Calculated properties

* CaMgPd₂O₆ (Amm2): DFT-r2SCAN minimum optical phonon frequency ω_min at the Γ point (imaginary modes negative) 121.7 cm-1
* delta′-dititanium nitride (I4₁/amd): PET-OMat-S (machine-learned potential) volume per atom 12.8 A^3/atom; vs experiment: volume = 12.58 Å³/atom (diffraction)
* CaMgAg₄ (F-43m): rSCAN electronic DOS in a window of about ±0.2 eV centered on the Fermi energy 0.476 states/eV per atom
* PdPtH6 (R-3): DFT-r2SCAN volume per atom 8.5 A^3/atom
* Ta₃W₂Mo (P4/mmm): DFT-r2SCAN volume per atom 16.7 A^3/atom
* Y₂SiMoO₈ (I-4), +2.4% biaxial strain in the (001) plane: r2SCAN+D3(BJ)-ATM theoretical minimum vertical band gap 2.749 eV
* LaZrN2 (R-3m): MACE-MPA-0 (machine-learned potential) E_form -1.59 eV per atom
* InAl₂P₂As (P3m1), +1.5% biaxial strain in the (10-10) plane: B1WC theoretical minimum vertical band gap 1.688 eV
* TiV₂Mo₉ (Immm): DFT-r2SCAN volumetric mass density 9.236 g/cm³, mean NN distance 2.683 Å, a 4.416 Å, lattice constant b 6.236 Å, c lattice constant 13.23 Å, average nearest-neighbor distance around V (CN = 8) 2.693 Å
* NiCu₃ (Pmmm): MS-B86bl electronic DOS in a window of about ±0.2 eV centered on the Fermi energy 0.532 states/eV per atom, ⟨vF⟩ 4.579 10⁵ m/s, relative total energy (I4/mmm phase taken as zero) -1.27 meV atom⁻¹
* CuNbO₃ (C2/m), +2% biaxial strain in the (001) plane, other dimensions held: DFT-PBEsol (remark: without LO-TO splitting) top zone-centre optical mode 880 cm-1
* LaMnSi (P4/nmm), on the lattice of LaMnGe: WC net magnetization 0.57 μB/atom; vs experiment: unstrained LaMnSi (PbFCl type, P4/nmm): saturation moment per atom = 0.08 μB
* GaAlN₂ (R3m): DFT-HSE06 theoretical minimum vertical band gap 4.078 eV
* LuCuO₂ (P6₃/mmc), -1% biaxial strain in the (10-10) plane: DFT-r2SCAN energy relative to the unstrained structure 2.691 meV atom⁻¹, mean in-plane stress (negative in compression) -3.012 GPa
* SrMn₂C₂ (I4/mmm): DFT-r2SCAN electronic DOS in a window of about ±0.2 eV centered on the Fermi energy 0.347 states/eV per atom, DOS spin polarization near EF -43.87 %, maximum local spin moment 2.023 μB
* La₂Rh₂AlSi (P4mm): DFT-PBEsol bulk modulus K 74 GPa